Computed values

According to r2SCAN meta-GGA, monoclinic Li5Fe3O8 (space group P2/m, monoclinic) has an E_f of -1.88 eV atom⁻¹.
According to r2SCAN meta-GGA, CeGdNi4 (space group F-43m) has a shear modulus G of 45.2 GPa and a Young modulus of 119 GPa.
According to DFT (PBE), MnTi2VO8 (space group Cm) has a maximum local magnetic moment of 2.96 μ_B, a magnetization of 0.00 T and an energy of the lowest non-ferromagnetic order relative to the ferromagnetic state of -26 meV per magnetic atom.
According to r2SCAN meta-GGA, monoclinic BaAg2TiSe4 (space group P2, monoclinic) has a net magnetic moment μ of 0.00 μB per atom.
At the r2SCAN meta-GGA level, tetragonal MnFe2B (space group I-4, tetragonal) shows an average volume per atom of 10.2 Å3/atom.
At the r2SCAN meta-GGA level, UNi2B2 (space group Pmma) shows a net magnetic moment μ of 0.00 μB per atom.
At the r²SCAN+U level, MoF3 (space group Cmmm) shows an E_f of -2.73 eV atom⁻¹.
At the r2SCAN meta-GGA level, monoclinic Ba3MgO4 (space group P2_1/m, monoclinic) shows an E_f of -2.74 eV atom⁻¹.
At the DFT (PBE) level, orthorhombic EuBeH4 (space group Cmcm, orthorhombic) shows an E_f of -0.37 eV atom⁻¹.
According to r²SCAN+rVV10, rhombohedral UO2F2 (space group R-3m, rhombohedral) has a theoretical minimum direct band gap of 2.72 eV.
According to r2SCAN meta-GGA, Po2S3 (space group Pnma) has a density of 6.14 g cm⁻³, a decomposition energy ΔE_d (compound minus competing phases) of 27 meV per atom, a cohesive energy of 2.63 eV atom⁻¹ and a D(E_F) of 0.04 per eV per atom.
At the r²SCAN+U level, ZnNiGe2O6 (space group C2/c) shows a net magnetic moment μ of 0.00 μB per atom.
At the r2SCAN meta-GGA level, rhombohedral V3Mo3Ge2 (space group R32, rhombohedral) shows a shear modulus G of 126 GPa and a Young modulus of 320 GPa.
According to r2SCAN meta-GGA, orthorhombic RuOF (space group Pmn2_1, orthorhombic) has an average volume per atom of 11.5 Å3/atom.
According to HSE06 hybrid DFT, monoclinic KAlCr2O8 (space group C2/m, monoclinic) has a theoretical band gap of 3.74 eV.
At the PBEsol+DMFT at 1200 K, paramagnetic level, rhombohedral CoSiF6 (space group R-3, rhombohedral) (double counting: following, kelvin: 1200) shows a paramagnetic DMFT band gap of 6.3 eV, a maximum persistent local magnetic moment along one axis in the paramagnetic state (DMFT) of 2.9 μ_B and a largest unscreened (instantaneous) local moment along one axis within DMFT of 2.96 μ_B.
According to r²SCAN+rVV10, β-PbO has a compression modulus of 29 GPa. As measured, it has a bulk modulus of 23 GPa (massicot, compression).
At the HSE06 hybrid DFT level, NaY(CO3)2 (space group R3m) shows a theoretical band gap of 5.64 eV.
According to HSE06 hybrid DFT, tetragonal TiNF (space group I4_1md, tetragonal) has an average volume per atom of 12.4 Å3/atom.
At the HSE06 hybrid DFT level, PtSe2 (space group P-3m1) shows a theoretical minimum direct band gap of 1.27 eV.
At the r2SCAN meta-GGA level, cubic EuTiO3 (remark: the magnetic order is undecided) shows a net magnetic moment μ of 0.00 μB per atom. When EuTiO3 (perovskite, slightly tetragonal at low temperature, I4/mcm) is measured, the saturation moment per atom is 1.346 μB (powder, SQUID magnetometry).
According to r2SCAN meta-GGA, tetragonal Rb3RhO4 (space group I4/mmm, tetragonal) has an average volume per atom of 19.6 Å3/atom.
According to r²SCAN+D3, orthorhombic Sc2S2ICl (space group Pmm2, orthorhombic) has a net magnetic moment μ of 0.00 μB per atom.
According to r2SCAN meta-GGA, tetragonal SrFeReN4 (space group P-42c, tetragonal) has an E_f of -0.36 eV atom⁻¹.
According to r2SCAN meta-GGA, monoclinic Rb3BiO4 (space group P2/c, monoclinic) has a density of 5.64 g cm⁻³, a decomposition energy ΔE_d (compound minus competing phases) of 44 meV per atom and a cohesive energy of 3.34 eV atom⁻¹.
According to DFT (PBE), hcp MoH has a density of 9.13 g cm⁻³, a decomposition energy ΔE_d (compound minus competing phases) of -10 meV per atom, a cohesive energy of 4.30 eV atom⁻¹ and a D(E_F) of 0.41 per eV per atom.
According to r²SCAN+U, tetragonal SrMn2OF4 (space group I4_1/a, tetragonal) has an E_f of -3.08 eV atom⁻¹.
At the DFT (PBE) level, Mg2Ag (space group Pnma) shows an average volume per atom of 19.9 Å3/atom.
According to r2SCAN meta-GGA, rhombohedral Ni2Ga3Sb (space group R-3m, rhombohedral) has an E_f of -0.30 eV atom⁻¹.
At the r2SCAN meta-GGA level, kutnohorite CaMn(CO3)2 shows an average volume per atom of 11.2 Å3/atom.
At the r2SCAN meta-GGA level, trigonal Na5LiO3 (space group P-3m1, trigonal) shows a theoretical band gap of 2.81 eV.
According to HSE06 hybrid DFT, cubic Zn3As2 (space group Pn-3m, cubic) has a density of 5.60 g cm⁻³ and a decomposition energy ΔE_d (compound minus competing phases) of 196 meV per atom. Measurements on Zn3As2 (α, I41cd) find a density of 5.578 g/cm³.